{"compound": "chalcopyrite CuAlS₂", "system": "carriers: electrons", "method": "a thermal average over PBEsol's bands (fitted to HSE06's)", "electron conductivity mass m*_c from the HSE06 band structure [m_e]": 0.364}
{"compound": "La6Ni6P16S", "space_group": "R3m", "method": "r2SCAN", "shear modulus [GPa]": 63, "Young modulus [GPa]": 157}
{"compound": "La₂Mo₃O₁₂", "space_group": "C2/c", "method": "HSE06", "calculated bandgap [eV]": 5.26, "measured": "band gap 3.6 eV (crystalline La2Mo3O12 with isolated MoO4 tetrahedra, powder, diffuse reflectance)"}
{"compound": "Li₄CoCuN₂", "space_group": "P6/mmm", "method": "r2SCAN+rVV10", "heat of formation [eV per atom]": -0.35}
{"compound": "BeAl₂CSe₂", "space_group": "I4̄m2", "system": "temperature: 300", "method": "Boltzmann equation in r2SCAN", "mean phonon thermal conductivity at 300 K calculated with the r2SCAN functional [W/m·K]": 49.7, "minimum over directions of the lattice thermal conductivity κ_l at 300 K from r2SCAN Boltzmann transport [W/m·K]": 32.33, "max/min LTC anisotropy at 300 K (DFT-r2SCAN + BTE)": 1.81, "r2SCAN Boltzmann-equation mean phonon linewidth relative to frequency at 300 K [%]": 0.36, "proportion of κ_L due to wave-like phonon tunnelling at 300 K (Boltzmann equation, r2SCAN) [%]": 0.12}
{"compound": "HgGeS(101) surface", "space_group": "P2₁/m", "method": "r2SCAN+rVV10", "specific surface energy [J/m2]": 0.24}
{"compound": "BaPbSn2O6", "space_group": "R3", "method": "r2SCAN", "ε_∞ (r2SCAN)": 4.86}
{"compound": "Sc₂SiBSe(101̄2) surface", "space_group": "P6₃/mmc", "method": "r2SCAN", "specific surface energy [J/m2]": 1.20}